{"compound": "Sc2PCl3", "space_group": "P4/mmm", "method": "revPBE", "formation energy [eV/atom]": -1.54}
{"compound": "LiAu6Cd", "space_group": "P4/mmm", "method": "LAK", "remark": "doubtful: it includes the strain energy of another functional's geometry", "formation energy [eV/atom]": -0.15}
{"compound": "InGaSe2", "space_group": "P4/ncc", "method": "r²SCAN+rVV10", "remark": "doubtful: it includes the strain energy of another functional's geometry", "formation energy [eV/atom]": -0.62}
{"compound": "Cr2OF5", "space_group": "C2", "method": "PBE+U", "formation energy [eV/atom]": -2.73}
{"compound": "NbMoSe2Te2", "space_group": "Pm", "method": "revTPSS", "remark": "doubtful: it includes the strain energy of another functional's geometry", "formation energy [eV/atom]": -0.54}
{"compound": "CaCdF4", "space_group": "R-3m", "method": "PBE", "formation energy [eV/atom]": -3.06}
{"compound": "CeSnO4", "space_group": "C2/c", "method": "SevenNet-0 (machine-learned potential)", "formation energy [eV/atom]": -2.52}
{"compound": "L21 Fe2CoGa", "space_group": "Fm-3m", "method": "PBE", "formation energy [eV/atom]": -0.05}
{"compound": "TiMo2SiC4", "space_group": "P3m1", "system": "ordered P3m1 structure with 10% unlike-atom pairs", "method": "r²SCAN", "formation energy [eV/atom]": 0.11}
{"compound": "IrPtSi2", "space_group": "Pmc21", "method": "PBE", "formation energy [eV/atom]": -0.74}
{"compound": "MgCu5O6", "space_group": "P3m1", "method": "PBE", "formation energy [eV/atom]": -0.76}
{"compound": "Cr3P", "space_group": "I-42m", "experiment": "Cr3P (I-4): formation enthalpy -184 kJ/mol (give or take 0.017, at 298 K, from vapour pressures by Knudsen effusion)", "method": "PET-OMat-S (machine-learned potential)", "formation energy [eV/atom]": -0.33}
{"compound": "NiBN2", "space_group": "P-6m2", "method": "PBE", "remark": "doubtful: it includes the strain energy of another functional's geometry", "formation energy [eV/atom]": 0.34}
{"compound": "zirconium pentatelluride", "system": "2D form", "method": "LAK", "remark": "doubtful: it includes the strain energy of another functional's geometry", "formation energy [eV/atom]": -0.43}
{"compound": "TaWS3Te", "space_group": "P3m1", "method": "LDA", "remark": "doubtful: it includes the strain energy of another functional's geometry", "formation energy [eV/atom]": -0.88}
{"compound": "V6FePt", "space_group": "Pm-3", "method": "SevenNet-l3i5 (machine-learned potential)", "formation energy [eV/atom]": -0.29}
{"compound": "YInGa2Al2N6", "space_group": "Cm", "method": "MACE-MPA-0 (machine-learned potential)", "formation energy [eV/atom]": -0.78}
{"compound": "ScBiFe2O6", "space_group": "R3", "method": "PBEsol", "formation energy [eV/atom]": -1.81}
{"compound": "CoNi2Si6", "space_group": "Immm", "method": "PBEsol", "formation energy [eV/atom]": -0.52}
{"compound": "YLuO3", "space_group": "R3c", "method": "MACE-MPA-0 (machine-learned potential)", "formation energy [eV/atom]": -3.75}
{"compound": "strontium gallium tantalate", "space_group": "Fm-3m", "method": "PBEsol", "formation energy [eV/atom]": -2.88}
{"compound": "PtAuIn2Ge2", "space_group": "R-3m", "method": "PBE", "formation energy [eV/atom]": -0.22}
{"compound": "Cu2NiSn", "space_group": "Amm2", "experiment": "Cu2NiSn (alloy, Fm-3m): formation enthalpy -56.39 kJ/mol (298 K, tin solution drop calorimetry)", "method": "WC", "remark": "doubtful: it includes the strain energy of another functional's geometry", "formation energy [eV/atom]": -0.05}
{"compound": "Al4ZrC4", "space_group": "P-3m1", "method": "optB88-vdW", "remark": "doubtful: it includes the strain energy of another functional's geometry", "formation energy [eV/atom]": -0.47}
{"compound": "SnGe15", "space_group": "P3m1", "method": "PET-OMat-S (machine-learned potential)", "formation energy [eV/atom]": 0.02}
{"compound": "HfMoCN", "space_group": "P3m1", "method": "PBE", "formation energy [eV/atom]": -0.61}
{"compound": "GeHfO4", "space_group": "P-6m2", "method": "MACE-MPA-0 (machine-learned potential)", "formation energy [eV/atom]": -2.60}
{"compound": "RbNiPbO4", "space_group": "Pnma", "method": "PBE+U", "formation energy [eV/atom]": -1.14}
{"compound": "Gd3Si2O8Cl", "space_group": "C2/c", "method": "PBE+U", "formation energy [eV/atom]": -3.57}
{"compound": "CoNiRu", "space_group": "Imm2", "method": "PBE", "remark": "doubtful: it includes the strain energy of another functional's geometry", "formation energy [eV/atom]": 0.14}
{"compound": "VW2MoS8", "space_group": "P-6m2", "method": "PBE+D3(BJ)", "formation energy [eV/atom]": -0.97}
{"compound": "Cs3BrI2", "space_group": "P4/mmm", "method": "PET-OMAD-S (machine-learned potential)", "formation energy [eV/atom]": -1.73}